Calculated properties

- TiWZn₆ (P4/mmm, No. 123), +2% biaxial strain parallel to (001): vdW-DF2 computed band gap 0.00 eV
- CoGaO₃ (Cmcm, No. 63): PBE+U net magnetic moment 0.00 μB per atom
- orthorhombic tridymite (SiO₂) (C222₁, No. 20), [100] axis strained uniaxially by +1.5%: HSE06@PBE computed band gap 7.30 eV [experiment: unstrained SiO2 (phase not stated): band gap = 9.0 eV (300 K)]
- ReTcB4 (C2/m), +1.5% biaxial strain in the (001) plane: MACE-MPA-0 (machine-learned potential) volume 9.2 Å³ per atom
- InB5As2Sb4 (P3m1): r²SCAN density 5.885 g/cm³, mean distance to the nearest neighbour 2.228 Å, lattice constant a 3.745 Å, lattice constant c 18.71 Å, mean distance from the B site to its 4 nearest neighbours 2.261 Å
- Ge₉Si₅ (R3m, No. 160), -1.6% biaxial strain parallel to (0001): GGA-PBE computed smallest direct gap 0.692 eV
- ZrTiO₄ (Pc, No. 7), -3.6% biaxial strain parallel to (010): DFT-LDA volume 10.2 Å³ per atom
- In₃GaS₄ (I422, No. 97), external pressure of 0.5 GPa: GGA-PBE computed band gap 0.26 eV
- tolbachite (CuCl₂): DFT-LDA net magnetic moment 0.00 μB per atom
- IrPt₃Si₄ (Pm, No. 6), -2.25% biaxial strain parallel to (001): GGA-PBEsol computed band gap 0.00 eV
- Ba₂ZrSnO₆ (Fm3̄m, No. 225), lattice parameters set to Ba₂TiSnO₆ values: GGA-PBE (remark: without LO-TO splitting) highest zone-center phonon frequency 820 cm⁻¹
- Sc₂AlIn₃N₆ (P1, No. 1), -1.5% biaxial strain parallel to (010): GGA-PBE energy relative to the unstrained cell 4.246 meV/atom, mean in-plane stress, positive in tension -2.985 GPa
- HfNb₂ (Fd3̄m, No. 227): SevenNet-l3i5 (machine-learned potential) (remark: without LO-TO splitting) highest zone-center phonon frequency 282 cm⁻¹
- CaCdPF (P4/nmm, No. 129): GGA-PBE mean electron effective mass 0.21 electron masses
- Hf3TiO8 (I-42m): r²SCAN formation energy -3.65 eV per atom
- Hf₃Nb₂O₁₀ (I4/mmm, No. 139), -1.2% biaxial strain parallel to (001): PET-MAD-S 1.6 (machine-learned potential) volume 10.4 Å³ per atom
- Co₆Cu (P3̄m1, No. 164): GGA-PBE net magnetic moment 1.35 μB per atom
- CoCu₂ (C2/m, No. 12): GGA-PBEsol formation energy 0.17 eV per atom
- NiAuSn₆Bi₂ (C2, No. 5): r²SCAN+rVV10 volume 24.8 Å³ per atom
- InGaP₂ (P4̄m2, No. 115), lattice parameters set to InGaAs₂ values: HSE computed band gap 1.29 eV [experiment: unstrained Ga0.5In0.5P (alloy, F-43m): band gap = 1.9 eV (298 K, direct, random alloy (disordered Ga/In))]
- LaTiO2Te (P4/mmm): PW91+U net magnetic moment 0.12 μB per atom
- In₃AlP₄ (Cm, No. 8), -2.4% axial strain along [001] at fixed cross-section: PBE+D3 computed band gap 1.15 eV [experiment: In3AlP4 (alloy, P63mc): band gap = 2.05 eV (nanostructure, 300 K, cathodoluminescence)]
- LiBiF₄ (R3̄m, No. 166): PET-MAD-S 1.6+D3(BJ) (machine-learned potential) volume 13.4 Å³ per atom [experiment: LiBiF4 (I41/a): volume = 13.25 Å³/atom (diffraction)]
- CaCoO2 (P4/mmm), -2% uniaxial strain along [100]: GGA-PBE computed band gap 0.00 eV